{"formula": "Li2RhAs", "sg": "F-43m", "xc": "anisotropic Eliashberg theory in PBEsol", "critical temperature within the anisotropic Migdal–Eliashberg formalism [K]": 7.8}
{"formula": "LiICl4", "sg": "P-1", "xc": "r²SCAN+rVV10", "net magnetic moment μ [μB per atom]": 0.00}
{"formula": "In2S3", "sg": "Pbcn", "xc": "a learned potential, quasi-harmonic to first order, on a structure that the potential relaxed and DFT didn't", "direction-averaged linear CTE at room temperature (MLIP) [×10⁻⁶ K⁻¹]": 9.2, "mean linear thermal expansion coefficient from 300 to 1000 K predicted by a machine-learning potential [×10⁻⁶ K⁻¹]": 9.9, "Grüneisen parameter γ at room temperature (MLIP)": 1.41, "thermal pressure coefficient αK_T at room temperature (MLIP) [MPa/K]": 2.55, "axial thermal expansivity along a at room temperature using a machine-learned force field [×10⁻⁶ K⁻¹]": 17.7, "αb (300 K, MLIP) [×10⁻⁶ K⁻¹]": 4.1, "measured": "In2S3 (tetragonal beta, ordered-vacancy defect spinel, I41/amd): linear thermal expansion coefficient 11.7 10⁻⁶/K (in the basal plane, 309 to 704 K, temperature-dependent synchrotron powder XRD)"}
{"formula": "Ga2ICl7", "sg": "C2", "xc": "r²SCAN", "main component Vzz of the iodine EFG tensor [10²¹ V/m²]": 206.65, "field-gradient asymmetry (Vxx − Vyy)/Vzz at the I nucleus": 0.00, "highest ¹²⁷I nuclear quadrupole resonance (NQR) frequency [MHz]": 1031.3}